First-principles data

At the r²SCAN+U level, α-quartz-type BeF2 shows a formation energy per atom of -3.52 eV atom⁻¹. Experimentally, it has a formation enthalpy of -1027 kJ/mol (298 K, Kubaschewski thermochemical tables).
According to r2SCAN meta-GGA, beta-V4As3 has an atomic volume of 15.5 Å^3/atom. Experimentally, V4As3 (C2/m) has a volume of 15.09 Å³/atom (diffraction).
At the r²SCAN+rVV10 level, trigonal Zn2TeSe in P3m1, no. 156 shows a net magnetic moment μ of 0.00 μB/atom.
According to G₀W₀@r²SCAN, rocksalt TiC has a G0W0 electron lifetime at 2 eV of 19.5 fs, an electron λ_inel (2 eV, G₀W₀) of 10.9 nm, an electron λ_inel (5 eV, G₀W₀) of 2.2 nm, a quasihole lifetime at 2 eV from one-shot GW of 16.9 fs and a G0W0 hole inelastic mean free path at 2 eV of 9.94 nm.
At the r2SCAN meta-GGA level, rhombohedral SrTeO3 in R-3, no. 148 shows a net magnetic moment μ of 0.00 μB/atom.
At the r2SCAN meta-GGA level, monoclinic Mg2Ge3O8 in C2/m, no. 12 shows a lattice thermal conductivity κ_a at 300 K from r2SCAN BTE calculations of 14.43 W/m-K, a lattice contribution to the thermal conductivity along b at 300 K (Boltzmann transport, r2SCAN meta-GGA) of 18.55 W/m-K, a κ_L along c at 300 K (r2SCAN-BTE) of 24.52 W/m-K, a κ-weighted median phonon MFP (r2SCAN, BTE, 300 K) of 83.4 nm, an average LTC at 300 K excluding isotope scattering, from r2SCAN Boltzmann transport calculations of 19.56 W/m-K and a r2SCAN BTE 4ph share of heat-carrying phonon scattering at T = 300 K of 3.0 %.
At the r²SCAN, from the optical spectrum level, tetragonal aluminum selenide Al11Se16 in P-4m2, no. 115 shows a plasma frequency of the Drude term of 2.23 eV.
At the r²SCAN+rVV10 level, orthorhombic palladium selenide Pd2Se3 in Pbcn, no. 60 shows a plasma frequency ω_p along a of 3.31 eV, a b-axis plasma frequency of 3.01 eV, an intraband plasma frequency for c-axis polarisation of 3.44 eV and a maximum directional plasma frequency ω_p,max of 3.44 eV.
At the r2SCAN meta-GGA level, AlTaO4 in Pbcn shows an ε_∞ of 4.49, a min. optical phonon freq. (Γ point) of 90 1/cm and a maximum phonon frequency ω_max at Γ (with NAC) of 870 1/cm.
At the r²SCAN+rVV10, with independent particles level, cubic Pt-Cd-Bi compound PtCdBi in F-43m, no. 216 (gap: HSE06) shows a thickness needed to block 193 nm light to OD 3 of 54 nm, a n_film(193 nm) of 1.10 and an imaginary refractive index k of the film at 193 nm of 2.08.
According to r2SCAN meta-GGA, hexagonal strontium rhodium silicide SrRh6Si4 in P-6m2, no. 187 has a ratio of the second-largest to the largest principal plasma energy of 0.95, a solar absorptance α_s (flat surface) of 45 %, a visible light transmission (VLT) at 10 nm film thickness of 21 %, a plasmonic FOM (−Re ε/Im ε) at 633 nm of 0.00, a R(633 nm) of 54 % and a variation of reflectance R with polarisation at 633 nm of 2 points.
At the DFT (PBEsol) level, orthorhombic titanium tin hydride Ti7Sn3H2 in Cmmm, no. 65 shows an atomic volume of 14.8 Å^3/atom.
At the strained cells' stresses (r²SCAN+U) level, Ba4Cu2O7 in P21/c shows a longitudinal elastic stiffness given to AMSET of 146 GPa.
According to r²SCAN+U with independent particles and r²SCAN+U's gap, orthorhombic MnMgSiO4 in Pnma, no. 62 has an Abbe's number of 44.7, a polarization anisotropy of the absorption onset of 0.60 eV, an electronic contribution to the relative permittivity at the independent-particle level of 3.03, an absorption coefficient at 589 nm of 0.00 per μm and a theoretical maximum solar cell efficiency for a film 50 nm thick of 0.0 %.
According to r2SCAN meta-GGA, Y3InS6 in R3 has a mass density of 3.87 g cm⁻³, an energy above the convex hull of competing phases of 46 meV per atom and a cohesive energy (E_coh) of 5.20 eV atom⁻¹.
According to HSE06 hybrid DFT, tetragonal Ga2AgAsSe2 in I-4m2, no. 119 has a calculated direct band gap of 0.92 eV.